Calculated properties

Y2TeO6 (space group R-3), (10-11) surface, 14.7 Å film
functional: DFT-PBEsol
ionization energy: 6.0 eV

W₂Mo₃S₃Se₇ (space group Cm), sheet, 2 layers thick
functional: DFT-r2SCAN
remark: doubtful
ionization energy: 5.4 eV

tetragonal lanthanum orthoniobate(001) surface, slab thickness = 11.5 Å
functional: optB88-vdW
ionization energy: 6.9 eV

chalcopyrite copper indium disulfide(110) surface, slab thickness = 9.7 Å
functional: DFT-PBE
ionization energy: 5.1 eV
measured: CuInS2 (I-42d): ionisation energy 5.05 eV

Al₆SbP₂As₃(101̄0) surface (space group P31m), slab thickness = 18.1 Å
functional: LAK
ionization energy: 5.6 eV

GaN (gallium mononitride), (10-10) film, ~14 Å thick, outermost Ga replaced by Al
functional: HSE06@PBE
ionization energy: 6.3 eV

WMoO₆ (space group Amm2), sheet, 1L
functional: LAK
remark: doubtful
ionization energy: 8.3 eV

P-aurous bromide, sheet, 1L
functional: HSE06@PBE
ionization energy: 5.9 eV

Al₂GaB₃N₃P₃(101̄0) surface (space group P31m), slab thickness = 14.3 Å
functional: PBE0@PBE
ionization energy: 5.7 eV

Zr2PtSe2S4, sheet
functional: MS2
ionization energy: 6.3 eV

NbVO₅(100) surface (space group Pmn2₁), slab thickness = 9.3 Å
functional: LAK
ionization energy: 7.2 eV

Mg₄ZnS₅(100) surface (space group C2/m), slab thickness = 10.6 Å
functional: HSE06@PBE
ionization energy: 5.7 eV

In₅P₄As(100) surface (space group Imm2), slab thickness = 4.2 Å
functional: DFT-PBE
ionization energy: 5.3 eV

anti-CdCl2-type Cs2O (space group R-3m), (11-20) surface, 8.2 Å film
functional: DFT-r2SCAN
ionization energy: 2.0 eV

Zn₂CdO₃(100) surface (space group Cmc2₁), slab thickness = 5.1 Å
functional: BLYP+D3(BJ)
ionization energy: 5.9 eV

SnSi3 (space group P2/m), (100) surface, 17.1 Å film, hydrogen-capped
functional: HSE06@PBE
ionization energy: 4.6 eV

delafossite copper indium oxide(112̄0) surface (space group R3̄m), slab thickness = 10.1 Å
functional: DFT-r2SCAN
ionization energy: 4.5 eV

WS₂ (tungsten(IV) sulfide), W(S)× in a sheet, supercell size: 36 atoms
functional: HSE06@PBE
remark: doubtful
ionization energy: 5.3 eV

NaCdSb(010) surface (space group Pnma), slab thickness = 9.4 Å
functional: DFT-r2SCAN
ionization energy: 3.9 eV

LaYO3 (space group R32), (10-10) surface, 5.2 Å film
functional: DFT-PBEsol
ionization energy: 4.1 eV

LiCaGaAs₂(112̄0) surface (space group P3m1), slab thickness = 8.3 Å
functional: revPBE+D3(BJ)
ionization energy: 4.0 eV

CuPt-ordered Ga₂PAs(112̄0) surface (space group R3m), slab thickness = 4.0 Å
functional: HSE06@PBE
ionization energy: 5.8 eV

2H-tungsten(IV) telluride, sheet, 2 layers thick
functional: revTPSS
ionization energy: 4.7 eV

InGaS₂ (space group R3m), sheet, 1L
functional: HSE06@PBE
remark: doubtful
ionization energy: 7.1 eV

α-GeSe (space group Pnma), sheet, 2 layers
functional: rVV10
remark: doubtful: the k-points may have missed a band edge, or a crossing of bands
ionization energy: 4.8 eV
measured: GeSe (orthorhombic (GeS-type, Pnma)): ionisation energy 5.47 eV (photoemission)

InGaSb₂(112̄0) surface (space group P3m1), slab thickness = 4.5 Å
functional: DFT-PBEsol
ionization energy: 5.1 eV

Ga₃AlN₄(112̄0) surface (space group P3m1), slab thickness = 6.4 Å
functional: DFT-PBEsol
ionization energy: 5.9 eV

GeSiO₄(010) surface (space group Cmmm), slab thickness = 12.3 Å
functional: DFT-r2SCAN
ionization energy: 8.1 eV

TiO₂ (titanium(IV) oxide) (space group Pnma), (001) surface plane, slab thickness = 18.1 Å
functional: DFT (LDA)
ionization energy: 6.8 eV
measured: TiO2 (P42/mnm): ionisation energy 7.36 eV (single crystal, (001) face, photoelectron spectroscopy)

NaBiS₂ (sodium bismuth disulfide) (space group R3̄m), (112̄0) surface plane, slab thickness = 16.3 Å
functional: DFT-PBE
ionization energy: 4.9 eV

InAl₂SbAs₂(100) surface (space group Imm2), slab thickness = 10.5 Å
functional: DFT-PBEsol
ionization energy: 4.9 eV

SnSeS (space group Imma), (110) surface, 8.1 Å film
functional: DFT (LDA)
ionization energy: 6.0 eV